## NiRu [No. 166]
DFT (PBE) results
ΔHf: 0.16 eV/atom

## ScInAlGaO6 [No. 146]
DFT (PBEsol) results
transverse wave speed cT in a polycrystalline solid: 3.903 km/s
Debye temperature (elastic): 593.8 K

## PbFCl-type bismuth oxybromide, atomically thin sheet, 1-layer
r2SCAN+D3(BJ) results
valence band maximum below the vacuum level: 7.56 eV
observed: BiOBr (P4/nmm): ionisation energy = 5.94 eV (as-prepared powder, UPS)

## SrHf5 [No. 10], (110) face, film thickness 5.6 Å
PET-OMat-S (machine-learned potential) results
surface energy σ: 0.87 J/m²

## R8 germanium, (11-20) face, H-capped slab of thickness 7.5 Å
MACE-MPA-0 (machine-learned potential) results
surface energy referenced to the bulk and molecular H2: 0.255 J/m²

## GeIn2Te4 [No. 166], atomically thin sheet, 2-layer stack
r2SCAN meta-GGA results
calculated bandgap energy: 0.00 eV

## InAlAs2 [No. 156], (11-20) face, film thickness 4.1 Å
MS2 results
remark: doubtful: it includes the strain energy of another functional's geometry
surface energy σ: 0.53 J/m²

## shandite Rh3Sn2S2, point defect P_S, on 1 of 8 sublattice sites
PET-OMAD-S (machine-learned potential) results
substitutional energy: 0.16 eV

## lanthanum nickel carbide [No. 38]
r2SCAN meta-GGA results
calculated bandgap energy: 0.00 eV
observed: band gap = 0 eV (a metal, no gap)

## 2H-zinc selenide, point defect Zn_Se^0, 36-atom cell, Se-rich growth conditions
PET-OMat-S (machine-learned potential) results
E_form: 5.39 eV

## ZrSn3S8 [R-3m], As substituting for S (next to 3 Sn), 1 in 16
DFT (PBEsol) results
length of lattice vector a: 7.289 angstrom
c-axis length: 18.08 angstrom
average of the 3 shortest interatomic distances from the doping site: 2.706 angstrom
change in cell volume per atom: 0.289 %

## TiAlO3 [No. 148], point defect Sn_Ti, on 1 of 8 sublattice sites
DFT (PBE) results
length of lattice vector a: 4.956 angstrom
c-axis length: 13.97 angstrom
average of the 6 shortest interatomic distances from the doping site: 2.092 angstrom
change in cell volume per atom: 1.607 %

## Co3Ge2 [No. 187], (11-20) face, film thickness 5.8 Å
DFT (PBEsol) results
electron work function: 4.91 eV

## Bi2Sb2S3Te3 [No. 12], atomically thin sheet, 2-layer stack
optB88-vdW results
valence band maximum below the vacuum level: 5.59 eV

## YTaO4 [P21], neutral Ta-on-Y antisite, 24-atom cell
DFT (PBE) results
mean outward NN displacement Δr around the defect: -0.182 angstrom
largest displacement of a host atom: 0.278 angstrom

## Nb2AsP [Pc], (010) surface, 14.3 Å film
DFT (PBE) results
remark: doubtful: it includes the strain energy of another functional's geometry
surface energy σ: 1.81 J/m²

## CsCl-type iron monoaluminide, (110) face, film thickness 16.3 Å
DFT (PBE) results
density of electronic states g(E) within roughly 0.2 eV on either side of the Fermi level: 1.036 states/eV per atom
spin polarisation near the Fermi level: -58.13 %
maximum local spin moment: 1.988 Bohr magnetons

## ScNb2VB4 [No. 38], point defect Cr_V, on 1 of 4 sublattice sites
DFT (PBE) results
density of electronic states g(E) within roughly 0.4 eV on either side of the Fermi level: 0.455 states/eV per atom

## Al5As4Sb [No. 119], (100) face, film thickness 4.1 Å
HSE06 hybrid DFT results
valence band maximum below the vacuum level: 5.52 eV

## In2Ga4AsSb5 [No. 6], point defect V_Ga^0 (site 3 of 4), calculated in a cell of 24 atoms
r2SCAN meta-GGA results
mean outward NN displacement Δr around the defect: -0.510 angstrom
largest displacement of a host atom: 2.137 angstrom

## In4BrClI2 [Cm]
PBEsol0 results
calculated bandgap energy: 1.83 eV

## 2H-molybdenum diselenide, point defect Nb_Mo, 12.5% Nb-doped, under +3% (0001) epitaxial strain
PBE+D3(BJ) results
length of lattice vector a: 3.377 angstrom
c-axis length: 12.48 angstrom
average of the 6 shortest interatomic distances from the doping site: 2.575 angstrom
change in cell volume per atom: -0.728 %

## delta-tungsten mononitride, point defect V_W^0, 36-atom cell, W-rich growth conditions
r2SCAN+SOC results
remark: doubtful: it includes the strain energy of another functional's geometry
E_form: -3.20 eV

## Mg6SbP2As [No. 12]
SCAN results
density of electronic states g(E) within roughly 0.4 eV on either side of the Fermi level: 0.075 states/eV per atom